Computed values

## LiIn2Ge2 (I41/amd)
WC results
V/N: 23 Å^3/atom

## w-BN (P63mc), -2.4% uniaxial strain along [1-100]
PBE results
V/N: 6 Å^3/atom
experimental value: unstrained BN (F-43m): volume 5.91 Å³/atom (diffraction)